Simulation summary

PtHfS2Se2 (space group Pm) by PBE+D3(BJ) -> a-axis lattice constant 5.789 angstrom, unit-cell edge length b 3.651 angstrom, cell parameter along the c axis 5.944 angstrom, theoretical density 7.873 g cm⁻³, mean nearest-neighbour (NN) spacing 2.479 angstrom, conventional unit cell angle β 90.86 °
Ni3Pd2CoFe2 (space group C2/m), under biaxial strain of +0.8% in the (010) plane by PBEsol -> a-axis lattice constant 8.931 angstrom, unit-cell edge length b 5.114 angstrom, cell parameter along the c axis 5.112 angstrom, theoretical density 9.696 g cm⁻³, mean nearest-neighbour (NN) spacing 2.556 angstrom, shortest Pd–X distance (X in the first shell) 2.556 angstrom
Ni3Pd (space group P4/mmm) by PBEsol -> a-axis lattice constant 2.576 angstrom, cell parameter along the c axis 6.949 angstrom, theoretical density 10.17 g cm⁻³, mean nearest-neighbour (NN) spacing 2.463 angstrom
spinel Ga2MgO4, pressure: 6 GPa by PBEsol -> a-axis lattice constant 8.277 angstrom, theoretical density 5.335 g cm⁻³, mean nearest-neighbour (NN) spacing 1.957 angstrom, shortest Mg–X distance (X in the first shell) 1.945 angstrom, longest Mg–neighbour distance in the first coordination sphere 1.945 angstrom, ΔV/V -3.123 %; vs experiment: Ga2MgO4 (inverse spinel, Fd-3m) at ambient pressure: density = 5.33 g/cm³; Ga2MgO4 (spinel, Fd-3m) at ambient pressure: a = 8.278 Å
Co2SiO5 (space group Cmc21) by PBE+U -> a-axis lattice constant 13.78 angstrom, unit-cell edge length b 5.141 angstrom, cell parameter along the c axis 5.173 angstrom
AgSbO2 (space group P4mm) by PBE+D3(BJ) -> a-axis lattice constant 3.789 angstrom, cell parameter along the c axis 4.088 angstrom, theoretical density 7.401 g cm⁻³, mean nearest-neighbour (NN) spacing 2.174 angstrom
defect chalcopyrite Ga2CdSe4, under biaxial strain of -3% in the (001) plane by r2SCAN -> a-axis lattice constant 5.638 angstrom, cell parameter along the c axis 11.18 angstrom, theoretical density 5.306 g cm⁻³, mean nearest-neighbour (NN) spacing 2.447 angstrom, shortest Cd–X distance (X in the first shell) 2.633 angstrom, longest Cd–neighbour distance in the first coordination sphere 2.633 angstrom; vs experiment: unstrained Ga2CdSe4 (defect chalcopyrite, I-4): a = 5.743, c = 10.73 Å (298 K), density = 5.32 g/cm³
NiFeB2 (space group P21/m), -0.75% strain applied along the [100] axis by PBEsol -> a-axis lattice constant 3.892 angstrom, unit-cell edge length b 3.020 angstrom, cell parameter along the c axis 5.215 angstrom, theoretical density 7.380 g cm⁻³, mean nearest-neighbour (NN) spacing 1.941 angstrom, shortest Fe–X distance (X in the first shell) 2.070 angstrom
PbZrSi2O8 (space group Pmmm) by PBE -> a-axis lattice constant 3.012 angstrom, unit-cell edge length b 6.586 angstrom, cell parameter along the c axis 6.733 angstrom, theoretical density 6.000 g cm⁻³, mean nearest-neighbour (NN) spacing 1.913 angstrom, shortest Pb–X distance (X in the first shell) 2.060 angstrom
CuSn4 (space group Ccce), -3% uniaxial strain along [010] by PBEsol -> a-axis lattice constant 6.367 angstrom, unit-cell edge length b 11.47 angstrom, cell parameter along the c axis 6.347 angstrom, theoretical density 7.718 g cm⁻³, mean nearest-neighbour (NN) spacing 2.743 angstrom, shortest Sn–X distance (X in the first shell) 2.743 angstrom
ordered Mo0.75W0.25S2 (space group Imm2) by PBE+D3(BJ) -> a-axis lattice constant 3.150 angstrom, unit-cell edge length b 24.18 angstrom, cell parameter along the c axis 5.457 angstrom, theoretical density 5.817 g cm⁻³, mean nearest-neighbour (NN) spacing 2.400 angstrom
ordered Zr0.25Ti0.75O2 (space group P2) by PBEsol -> a-axis lattice constant 4.660 angstrom, unit-cell edge length b 5.539 angstrom, cell parameter along the c axis 4.959 angstrom, theoretical density 4.708 g cm⁻³, mean nearest-neighbour (NN) spacing 1.888 angstrom, conventional unit cell angle β 91.27 °
BiInCu3Pd (space group P-6m2) by r2SCAN -> a-axis lattice constant 4.582 angstrom, cell parameter along the c axis 5.637 angstrom, theoretical density 10.06 g cm⁻³, mean nearest-neighbour (NN) spacing 2.603 angstrom, shortest Bi–X distance (X in the first shell) 2.645 angstrom, longest Bi–neighbour distance in the first coordination sphere 3.071 angstrom
Ru2LaKO6 (space group P4/mmm), -1.2% strain applied along the [001] axis by PBE -> a-axis lattice constant 4.024 angstrom, cell parameter along the c axis 7.640 angstrom, theoretical density 6.390 g cm⁻³, mean nearest-neighbour (NN) spacing 2.114 angstrom, shortest O–X distance (X in the first shell) 1.866 angstrom, longest O–neighbour distance in the first coordination sphere 2.031 angstrom
Sn2Au2CuMn3 (space group Amm2), +2% strain applied along the [100] axis by PBE -> a-axis lattice constant 4.594 angstrom, unit-cell edge length b 5.910 angstrom, cell parameter along the c axis 10.09 angstrom, theoretical density 10.42 g cm⁻³, mean nearest-neighbour (NN) spacing 2.821 angstrom, shortest Au–X distance (X in the first shell) 2.809 angstrom
TiKAsCl2 (space group P-6m2) by PBE -> a-axis lattice constant 4.353 angstrom, cell parameter along the c axis 8.620 angstrom, theoretical density 2.732 g cm⁻³, mean nearest-neighbour (NN) spacing 2.604 angstrom
HfSSe (space group P3m1) by PBE+D3(BJ) -> a-axis lattice constant 3.655 angstrom, cell parameter along the c axis 5.926 angstrom, theoretical density 7.013 g cm⁻³, mean nearest-neighbour (NN) spacing 2.579 angstrom
ordered W0.75Mo0.25Si2 (space group C2/m), -1.5% strain applied along the [100] axis by PBEsol -> a-axis lattice constant 12.20 angstrom, unit-cell edge length b 3.213 angstrom, cell parameter along the c axis 8.458 angstrom, theoretical density 9.122 g cm⁻³, mean nearest-neighbour (NN) spacing 2.582 angstrom, shortest W–X distance (X in the first shell) 2.588 angstrom
ordered InSe0.75S0.25 (space group P3m1) by PBE+D3(BJ) -> a-axis lattice constant 3.990 angstrom, cell parameter along the c axis 16.58 angstrom, theoretical density 5.290 g cm⁻³, mean nearest-neighbour (NN) spacing 2.627 angstrom
Ti2NbSi2Ge (space group P2/m) by r2SCAN -> a-axis lattice constant 2.950 angstrom, unit-cell edge length b 3.711 angstrom, cell parameter along the c axis 8.570 angstrom, theoretical density 5.646 g cm⁻³, mean nearest-neighbour (NN) spacing 2.576 angstrom, conventional unit cell angle β 95.78 °
ordered Sn0.5Si0.5O2 (space group C2) by PBE -> a-axis lattice constant 9.141 angstrom, unit-cell edge length b 5.271 angstrom, cell parameter along the c axis 9.177 angstrom, theoretical density 3.168 g cm⁻³, mean nearest-neighbour (NN) spacing 1.768 angstrom, conventional unit cell angle β 91.69 °
Ni3PtGeSi3 (space group Pm), pressure: 6 GPa by PBEsol -> a-axis lattice constant 5.199 angstrom, unit-cell edge length b 3.412 angstrom, cell parameter along the c axis 5.663 angstrom, theoretical density 8.729 g cm⁻³, mean nearest-neighbour (NN) spacing 2.299 angstrom, shortest Pt–X distance (X in the first shell) 2.351 angstrom
Sr3Ti2CrO9 (space group Cmmm) by PBE+U -> a-axis lattice constant 5.567 angstrom, unit-cell edge length b 16.70 angstrom, cell parameter along the c axis 3.903 angstrom
AlAuCs2I6 (space group P4/mmm) by r2SCAN -> a-axis lattice constant 5.767 angstrom, cell parameter along the c axis 11.96 angstrom, theoretical density 5.224 g cm⁻³, mean nearest-neighbour (NN) spacing 3.057 angstrom
W2Cr2O9 (space group Fddd) by PBE+U -> a-axis lattice constant 6.741 angstrom, unit-cell edge length b 7.007 angstrom, cell parameter along the c axis 30.26 angstrom
BiSbTe3 (space group Cm) by PBE+D3(BJ) -> a-axis lattice constant 15.41 angstrom, unit-cell edge length b 4.279 angstrom, cell parameter along the c axis 9.654 angstrom, theoretical density 7.468 g cm⁻³, mean nearest-neighbour (NN) spacing 2.943 angstrom, conventional unit cell angle β 94.11 °
AgRbI2 (space group P-3m1), pressure: 4 GPa by PBEsol -> a-axis lattice constant 4.303 angstrom, cell parameter along the c axis 7.798 angstrom, theoretical density 5.937 g cm⁻³, mean nearest-neighbour (NN) spacing 3.056 angstrom, shortest Rb–X distance (X in the first shell) 3.405 angstrom, longest Rb–neighbour distance in the first coordination sphere 3.899 angstrom
SnCdSi2O6 (space group C2/c), under biaxial strain of -1.2% in the (001) plane by r2SCAN -> a-axis lattice constant 10.53 angstrom, unit-cell edge length b 9.078 angstrom, cell parameter along the c axis 5.467 angstrom, theoretical density 5.034 g cm⁻³, mean nearest-neighbour (NN) spacing 1.743 angstrom, shortest Cd–X distance (X in the first shell) 2.239 angstrom
stannite HgCu2GeS4, +2.25% strain applied along the [110] axis by r2SCAN -> a-axis lattice constant 5.574 angstrom, cell parameter along the c axis 10.33 angstrom, theoretical density 5.471 g cm⁻³, mean nearest-neighbour (NN) spacing 2.307 angstrom, shortest Ge–X distance (X in the first shell) 2.253 angstrom, longest Ge–neighbour distance in the first coordination sphere 2.259 angstrom; vs experiment: unstrained HgCu2GeS4 (low-temperature tetragonal, I-42m): density = 5.5339 g/cm³ (calculated from X-ray cell); unstrained HgCu2GeS4 (stannite, I-42m): a = 5.49, c = 10.55 Å (300 K)
orthorhombic MgGeN2, under biaxial strain of -2% in the (001) plane by LDA -> a-axis lattice constant 5.351 angstrom, unit-cell edge length b 6.434 angstrom, cell parameter along the c axis 5.201 angstrom, theoretical density 4.635 g cm⁻³, mean nearest-neighbour (NN) spacing 1.883 angstrom, shortest N–X distance (X in the first shell) 1.832 angstrom; vs experiment: MgGeN2 (Pna21): a = 5.502, b = 6.625, c = 5.184 Å (293 K, powder XRD, on the paper's own axes); unstrained MgGeN2 (Pna21): density = 4.41 g/cm³ (X-ray density, X-ray powder diffraction)
SnInAu2Ni (space group P3m1), pressure: 3 GPa by PBE -> a-axis lattice constant 4.447 angstrom, cell parameter along the c axis 5.810 angstrom, theoretical density 11.45 g cm⁻³, mean nearest-neighbour (NN) spacing 2.727 angstrom, shortest Au–X distance (X in the first shell) 2.720 angstrom, longest Au–neighbour distance in the first coordination sphere 3.243 angstrom
In5Ag4Au3 (space group P3m1), under biaxial strain of +0.5% in the (0001) plane by PBE+D3(BJ) -> a-axis lattice constant 3.102 angstrom, cell parameter along the c axis 29.30 angstrom, theoretical density 10.86 g cm⁻³, mean nearest-neighbour (NN) spacing 2.927 angstrom, shortest Ag–X distance (X in the first shell) 2.832 angstrom, longest Ag–neighbour distance in the first coordination sphere 3.102 angstrom